We ran DFT-r2SCAN on Ti$_6$PtAl$_2$ (P$\bar{6}$2m, hexagonal) and found that its volume is 16.8 Å³/atom.
We ran DFT-PBEsol on BaSrZnP2 (#36) and found that its volume is 25.8 Å³/atom.
When MnCuGa (P63/mmc) (+0.8% biaxial strain in the (11-20) plane) is calculated with DFT-PBEsol, the volume is 12.8 Å³/atom.
When SrCuTeF (P4/nmm) is calculated with DFT-PBEsol, the volume is 20.0 Å³/atom.
We ran optB88-vdW on magnesium sulfide (P4$_2$/mnm, tetragonal) (P = 6 GPa) and found that its volume is 16.9 Å³/atom. Experiment gives MgS (Fm-3m) at ambient pressure a volume of 17.61 Å³/atom (diffraction).
We ran MACE-MPA-0 (machine-learned potential) on Ce$_3$AlN (Pm$\bar{3}$m, cubic) and found that its volume is 23.0 Å³/atom.
We ran MACE-MPA-0 (machine-learned potential) on Ti$_4$Mo (R$\bar{3}$m, rhombohedral) and found that its volume is 16.6 Å³/atom.
We ran HISS+SOC on Sc3SeO2 (Immm) and found that its volume is 14.0 Å³/atom.